We ran PBEsol on NiPdFeMn (P4mm) and found that its magnetization M is 1.9 μB per atom.
When LaFeO3 (R-3c) is calculated with WC, the magnetization M is 0.6 μB per atom. When LaFeO3 (orthorhombic perovskite, Pnma) is measured, the saturation moment per atom is 0.0088 μB (single crystal, in a saturating field, weak ferromagnetic moment of canted antiferromagnet).
When Co2LaAs2 (I4/mmm) is calculated with MS2, the magnetization M is 0.3 μB per atom. In the lab, it shows a net moment of 0.176 μB/atom (with 1.98 Co atoms per formula unit, at 10 K, from the magnetisation in a field, on a polycrystal).
We ran r2SCAN on CuMnSb (F-43m) (at the lattice parameters of MnPtSb) and found that its magnetization M is 1.6 μB per atom.
We ran HSE06 on IrMn3N (P-4m2) and found that its magnetization M is 0.0 μB per atom.
We ran PBEsol on ScGdO3 (Pnma) and found that its magnetization M is 1.4 μB per atom.
We ran LDA on NiAg (P4/mmm) (uniaxially strained by +2.4% along [001]) and found that its magnetization M is 0.1 μB per atom.
We ran WC on NiPtFe6 (P4/mmm) and found that its magnetization M is 2.1 μB per atom.
We ran PBE on a two-dimensional (2D) nanosheet of NiIBr (biaxial in-plane strain ε = +2%) and found that its magnetization M is 0.7 μB per atom.
When pyrophanite (TiMnO3) (R-3) (uniaxially strained by -1% along [0001]) is calculated with PBEsol, the magnetization M is 0.0 μB per atom.
We ran PBE+U on MnNa3CPO7 (P21/m) and found that its magnetization M is 0.4 μB per atom.
We ran HSE06 on TaTiPb2O6 (P4/mmm) (remark: doubtful) and found that its magnetization M is 0.0 μB per atom.
We ran LDA on NiFe (Pm-3m) (at 5 GPa) and found that its magnetization M is 1.6 μB per atom. In experiments on Fe0.5Ni0.5 (alloy, Fm-3m) at ambient pressure, the saturation moment per atom is 1.56 μB (single crystal, 300 K, disordered, volume magnetization).
When Fe3Sn (P63/mmc) (spins ferromagnetic) is calculated with r2SCAN, the magnetization M is 1.9 μB per atom. In experiments on Fe3Sn (P63/mmc), the saturation moment per atom is 1.7 μB (single crystal, 2 K, SQUID magnetometry).
We ran PBE+U on CoMgNa2F6 (P4/mmm) and found that its magnetization M is 0.0 μB per atom.
We ran WC on Cr3TiN4 (Pm-3m) (remark: not the ground state) and found that its magnetization M is 0.9 μB per atom.